Calculations on ordered Na0.5Li0.5O [P-6m2, hexagonal] with DFT (r2SCAN) yield a lattice parameter a of 3.527 Å, a c-axis length of 4.049 Å, a ρ of 2.358 g/cm^3, a mean nearest-neighbor separation of 1.923 Å, a Li–neighbour distance averaged over the 6 closest atoms of 2.386 Å and a Na–neighbour distance averaged over the 6 closest atoms of 2.181 Å.
With hybrid DFT (HSE06), we obtain for barium silver phosphide (BaAgP) [P-6m2, hexagonal] (-3% uniaxial strain along [0001]) a lattice parameter a of 4.487 Å, a c-axis length of 4.414 Å, a ρ of 5.959 g/cm^3, a mean nearest-neighbor separation of 2.861 Å, a shortest P–neighbor distance in the first coordination shell of 2.591 Å and a maximum first-shell P–neighbour separation r_max of 2.591 Å.
With DFT (r2SCAN), we obtain for NiAlGe [F-43m] a lattice parameter a of 5.590 Å, a ρ of 6.019 g/cm^3, a mean nearest-neighbor separation of 2.421 Å, a shortest Ni–neighbor distance in the first coordination shell of 2.421 Å and a maximum first-shell Ni–neighbour separation r_max of 2.421 Å.
Calculations on strontium gold copper germanide (SrAuCuGe2) [I-4m2, tetragonal] (+0.75% biaxial strain in the (001) plane) with DFT (PBEsol) yield a lattice parameter a of 4.372 Å, a c-axis length of 10.29 Å, a ρ of 8.329 g/cm^3, a mean nearest-neighbor separation of 2.698 Å, a shortest Sr–neighbor distance in the first coordination shell of 3.340 Å and a maximum first-shell Sr–neighbour separation r_max of 3.376 Å.
Calculations on NbVF6 [I4/mmm] with DFT (PBEsol) yield a lattice parameter a of 5.642 Å, a c-axis length of 7.916 Å, a ρ of 3.398 g/cm^3 and a mean nearest-neighbor separation of 1.980 Å.
Calculations on the Zr-W-Pt compound Zr6WPt [I4/mmm, tetragonal] (-2.4% uniaxial strain along [110]) with DFT (r2SCAN) yield a lattice parameter a of 4.663 Å, a c-axis length of 15.15 Å, a ρ of 9.339 g/cm^3, a mean nearest-neighbor separation of 2.920 Å, a shortest Zr–neighbor distance in the first coordination shell of 2.869 Å and a maximum first-shell Zr–neighbour separation r_max of 3.905 Å.
As measured, unstrained Co (P63/mmc) has a density of 8.7 g/cm³ (293 K). As measured, unstrained Co (hcp, P63/mmc) has a = 2.51, c = 4.07 Å. Calculations on hcp Co [P6_3/mmc, hexagonal] (+1% uniaxial strain along [1-100]) with DFT (PBEsol) yield a lattice parameter a of 2.474 Å, a c-axis length of 3.960 Å, a ρ of 9.389 g/cm^3, a mean nearest-neighbor separation of 2.437 Å, a shortest Co–neighbor distance in the first coordination shell of 2.437 Å and a maximum first-shell Co–neighbour separation r_max of 2.474 Å.
With DFT (PBEsol), we obtain for Pb3CdSnTe5 [R3m] a lattice parameter a of 4.473 Å, a c-axis length of 54.63 Å, a ρ of 7.843 g/cm^3 and a mean nearest-neighbor separation of 3.134 Å.
Calculations on ZnAlSbTe [R3m] with DFT (r2SCAN) yield a lattice parameter a of 4.349 Å, a c-axis length of 21.29 Å, a ρ of 4.881 g/cm^3 and a mean nearest-neighbor separation of 2.639 Å.
Calculations on AgCuAl2 [R3m] with DFT (r2SCAN) yield a lattice parameter a of 2.850 Å, a c-axis length of 25.45 Å, a ρ of 6.272 g/cm^3 and a mean nearest-neighbor separation of 2.622 Å.
Calculations on Ba4PoTe3 [Pm-3m] with DFT (r2SCAN) yield a lattice parameter a of 7.098 Å, a ρ of 5.298 g/cm^3 and a mean nearest-neighbor separation of 3.549 Å.
With DFT (r2SCAN), we obtain for CoNiZn2 [P4/mmm] a lattice parameter a of 2.684 Å, a c-axis length of 6.597 Å, a ρ of 8.680 g/cm^3 and a mean nearest-neighbor separation of 2.497 Å.
As measured, unstrained MgSe (hexagonal, P63mc) has a = 4.145, c = 6.723 Å. As measured, unstrained MgSe (rock salt, Fm-3m) has a density of 4.21 g/cm³. With DFT (r2SCAN), we obtain for wurtzite MgSe (+1.5% biaxial strain in the (11-20) plane) a lattice parameter a of 4.255 Å, a c-axis length of 6.916 Å, a ρ of 3.210 g/cm^3, a mean nearest-neighbor separation of 2.583 Å, a shortest Mg–neighbor distance in the first coordination shell of 2.583 Å and a maximum first-shell Mg–neighbour separation r_max of 2.599 Å.
In experiments on unstrained AlSb (F-43m), the density is 4.26 g/cm³ (300 K). With DFT (PBEsol), we obtain for aluminum antimonide (AlSb) [P6_3/mmc, hexagonal] (+1% biaxial strain in the (0001) plane) a lattice parameter a of 4.111 Å, a c-axis length of 6.352 Å, a ρ of 5.315 g/cm^3, a mean nearest-neighbor separation of 2.856 Å, a shortest Sb–neighbor distance in the first coordination shell of 2.856 Å and a maximum first-shell Sb–neighbour separation r_max of 2.856 Å.
In experiments on InSb (P63mc), a = 4.571, c = 7.522 Å (nanostructure, X-ray diffraction). In experiments on unstrained InSb (zincblende, F-43m), the density is 5.8 g/cm³ (300 K). With DFT (r2SCAN), we obtain for wurtzite InSb (-0.75% uniaxial strain along [0001]) a lattice parameter a of 4.630 Å, a c-axis length of 7.553 Å, a ρ of 5.603 g/cm^3, a mean nearest-neighbor separation of 2.834 Å, a shortest Sb–neighbor distance in the first coordination shell of 2.834 Å and a maximum first-shell Sb–neighbour separation r_max of 2.836 Å.
With DFT (r2SCAN), we obtain for Cs2Sr2PBi [P4mm, tetragonal] a lattice parameter a of 5.562 Å, a c-axis length of 8.655 Å, a ρ of 4.224 g/cm^3, a mean nearest-neighbor separation of 3.368 Å and a Bi–neighbour distance averaged over the 4 closest atoms of 3.361 Å.
Calculations on Ga3NP2 [I-4m2, tetragonal] (-1% uniaxial strain along [001]) with DFT (r2SCAN) yield a lattice parameter a of 3.663 Å, a c-axis length of 15.11 Å, a ρ of 4.673 g/cm^3, a mean nearest-neighbor separation of 2.190 Å, a shortest N–neighbor distance in the first coordination shell of 2.074 Å and a maximum first-shell N–neighbour separation r_max of 2.074 Å.
In the lab, MoP2 (C2/m) shows c = 7.472 Å (X-ray diffraction, on the paper's own axes). With DFT (r2SCAN), we obtain for molybdenum phosphide (MoP2) [C2/m, monoclinic] (+1.5% biaxial strain in the (001) plane) a lattice parameter a of 8.605 Å, a length of lattice vector b of 3.217 Å, a c-axis length of 7.453 Å, a ρ of 5.850 g/cm^3, a mean nearest-neighbor separation of 2.407 Å and a shortest P–neighbor distance in the first coordination shell of 2.217 Å.
Calculations on B19 MoRh (-1.2% uniaxial strain along [010]) with DFT (PBEsol) yield a lattice parameter a of 4.392 Å, a length of lattice vector b of 2.688 Å, a c-axis length of 4.793 Å, a ρ of 11.67 g/cm^3, a mean nearest-neighbor separation of 2.682 Å and a shortest Rh–neighbor distance in the first coordination shell of 2.682 Å.
With DFT (r2SCAN), we obtain for magnesium telluride (MgTe2) [Pnnm, orthorhombic] a lattice parameter a of 5.807 Å, a length of lattice vector b of 7.107 Å, a c-axis length of 4.440 Å, a ρ of 5.066 g/cm^3 and a mean nearest-neighbor separation of 2.825 Å.
With DFT (r2SCAN), we obtain for lanthanum rhodium zinc boride (LaRh2Zn2B) [P4/mmm, tetragonal] a lattice parameter a of 4.132 Å, a c-axis length of 5.758 Å, a ρ of 8.213 g/cm^3 and a mean nearest-neighbor separation of 2.379 Å.
With hybrid DFT (HSE06), we obtain for GaAl2NP2 [P3m1, trigonal] (-0.5% biaxial strain in the (0001) plane) a lattice parameter a of 3.582 Å, a ρ of 3.301 g/cm^3, a mean nearest-neighbor separation of 2.146 Å, a shortest Ga–neighbor distance in the first coordination shell of 1.968 Å and a maximum first-shell Ga–neighbour separation r_max of 1.968 Å.
Measurements on SbNS2Cl6 (Immm) find a = 7.07, b = 7.976, c = 9.299 Å (diffraction, on the paper's own axes). Calculations on SbNS2Cl6 [Immm, orthorhombic] (at 0.5 GPa) with HSE06+D3 yield a lattice parameter a of 7.063 Å, a length of lattice vector b of 7.930 Å, a c-axis length of 9.307 Å, a ρ of 2.629 g/cm^3, a mean nearest-neighbor separation of 2.104 Å and a shortest S–neighbor distance in the first coordination shell of 1.474 Å.
Measurements on ReO3 (Pm-3m) at ambient pressure find a density of 7.4 g/cm³. Measurements on ReO3 (cubic DO9 perovskite-like, Pm-3m) at ambient pressure find a = 3.75 Å (12 K, neutron powder diffraction). Calculations on cubic ReO3 (at 6 GPa) with DFT (PBEsol) yield a lattice parameter a of 3.719 Å, a ρ of 7.563 g/cm^3, a mean nearest-neighbor separation of 1.859 Å, a shortest Re–neighbor distance in the first coordination shell of 1.859 Å, a maximum first-shell Re–neighbour separation r_max of 1.859 Å and a volumetric strain of -2.171 %.
Calculations on the W-Ir compound WIr [P4/mmm, tetragonal] with DFT (r2SCAN) yield a lattice parameter a of 2.766 Å, a c-axis length of 3.911 Å, a ρ of 20.87 g/cm^3 and a mean nearest-neighbor separation of 2.766 Å.
When unstrained BaS3 (P-421m) is measured, the density is 3.94 g/cm³. Calculations on barium sulfide (BaS3) [Aea2, orthorhombic] (-1.2% uniaxial strain along [010]) with DFT (r2SCAN) yield a lattice parameter a of 7.085 Å, a length of lattice vector b of 8.526 Å, a c-axis length of 7.578 Å, a ρ of 3.388 g/cm^3, a mean nearest-neighbor separation of 2.343 Å and a shortest Ba–neighbor distance in the first coordination shell of 3.136 Å.
Measurements on Al2Si4O11 (P-1) find a = 5.191 Å (powder X-ray diffraction, on the paper's own axes). Calculations on dehydroxylated pyrophyllite (Al2Si4O11) [P-1, triclinic] (+0.75% uniaxial strain along [010]) with r2SCAN+D3(BJ) yield a lattice parameter a of 5.178 Å, a length of lattice vector b of 5.225 Å, a c-axis length of 9.376 Å, a ρ of 2.604 g/cm^3, a mean nearest-neighbor separation of 1.629 Å and a shortest Si–neighbor distance in the first coordination shell of 1.609 Å.
Calculations on the Sr-Ca-Pt-Ga compound SrCaPt2Ga [Imm2, orthorhombic] with DFT (r2SCAN) yield a lattice parameter a of 4.244 Å, a length of lattice vector b of 5.713 Å, a c-axis length of 9.249 Å, a ρ of 8.702 g/cm^3 and a mean nearest-neighbor separation of 2.786 Å.
Calculations on barium lanthanum oxide (Ba3LaO4) [C2/m, monoclinic] (-1.5% biaxial strain in the (001) plane) with DFT (r2SCAN) yield a lattice parameter a of 12.57 Å, a length of lattice vector b of 3.748 Å, a c-axis length of 6.760 Å, a ρ of 6.524 g/cm^3, a mean nearest-neighbor separation of 2.574 Å and a shortest La–neighbor distance in the first coordination shell of 2.502 Å.
With DFT (r2SCAN), we obtain for the Rh-Pd compound RhPd5 [P4/mmm, tetragonal] a lattice parameter a of 2.754 Å, a c-axis length of 11.64 Å, a ρ of 11.94 g/cm^3, a mean nearest-neighbor separation of 2.727 Å, a shortest Pd–neighbor distance in the first coordination shell of 2.699 Å and a maximum first-shell Pd–neighbour separation r_max of 2.781 Å.
With DFT (r2SCAN), we obtain for the Nb-Rh compound Nb4Rh [R-3m, rhombohedral] a lattice parameter a of 4.608 Å, a c-axis length of 13.91 Å, a ρ of 9.242 g/cm^3 and a mean nearest-neighbor separation of 2.765 Å.
With DFT (r2SCAN), we obtain for ordered LaIn0.5Ga0.5 [P4/mmm, tetragonal] a lattice parameter a of 3.846 Å, a c-axis length of 7.805 Å, a ρ of 6.650 g/cm^3 and a mean nearest-neighbor separation of 3.315 Å.